compound & symmetry & system & theory & result & observed \\
\hline
orthorhombic Pb$_3$VN$_3$ & Cmcm & - & DFT-PBEsol & calculated band gap 0.0 eV & - \\
DyPd2Pb & Fm-3m, cubic & - & TM & volume 20 Å³ per atom & - \\
tetragonal Zr$_3$Fe$_2$Cu & P4/mmm & - & MACE-MPA-0 (machine-learned potential) & volume 17 Å³ per atom & - \\
cubic MgSnF$_6$ & Fm$\bar{3}$m & at the lattice parameters of MgTiF$_6$ & DFT (LDA) & calculated smallest direct gap 5.321 eV & - \\
trigonal Ru$_2$IrO$_6$ & P$\bar{3}$m1 & (0001) plane strained biaxially by -1.6% & DFT-PBEsol & volume 9 Å³ per atom & - \\
monoclinic C$_2$H$_3$HgClN & P2$_1$/m & - & r²SCAN+rVV10 & energy of formation 0.0 eV per atom & - \\
cubic MnRhCoGe & F$\bar{4}$3m & +2% uniaxial deformation along [111], cell otherwise fixed & AM05 & net moment 1.2 μB per atom & MnRhCoGe (LiMgPdSn-type (Y-type) cubic Heusler, F-43m): saturation moment per atom = 1.225 μB (5 K, vibrating sample magnetometry up to 50 kOe) \\
Mo4Fe & I4/m & - & AM05+SOC & net moment 0.5 μB per atom & - \\
tetragonal MgCuZn$_2$O$_4$ & I$\bar{4}$2m & under 6 GPa & DFT (r2SCAN) & lattice constant a 4.409 Å; lattice constant c 9.314 Å; density 5.184 g/cm³; mean distance to the nearest neighbour 1.943 Å; shortest distance from Cu to its first shell of neighbours 1.954 Å; longest distance from Cu to its first shell of neighbours 1.954 Å & - \\
tetragonal La$_2$Ir$_3$CuGa$_4$ & P$\bar{4}$m2 & - & DFT-PBEsol & lowest optical phonon at the zone centre (negative if imaginary) 44.89 cm⁻¹ & - \\
monoclinic KSbBr$_4$ & C2/m & - & DFT (LDA) & calculated band gap 1.5 eV & - \\
hexagonal TiPtSi & P$\bar{6}$2m & - & SevenNet-l3i5 (machine-learned potential) & energy of formation -1.0 eV per atom & - \\
SmMnGe & P4/nmm & - & PET-OMat-S (machine-learned potential) & bulk modulus 74 GPa & - \\
Ta3VMn4Co8 & Pm-3m & +1% biaxial strain in the (111) plane & DFT (r2SCAN) & density of states within about 0.4 eV of the Fermi level 0.463 states/eV per atom; spin polarisation near the Fermi level 72.84 %; largest spin moment on one atom 3.581 μB & - \\
monoclinic Ti$_3$Se$_4$Te$_2$ & C2/m & at the lattice parameters of Hf$_3$Se$_4$Te$_2$ & r²SCAN+D3(BJ) & mean distance to the nearest neighbour 2.622 Å; mean distance from the Ti site to its 6 nearest neighbours 2.672 Å & - \\
triclinic C$_6$H$_4$F$_4$Cl$_2$N$_2$ & P$\bar{1}$ & - & r²SCAN+D3(BJ) & volume 13 Å³ per atom & - \\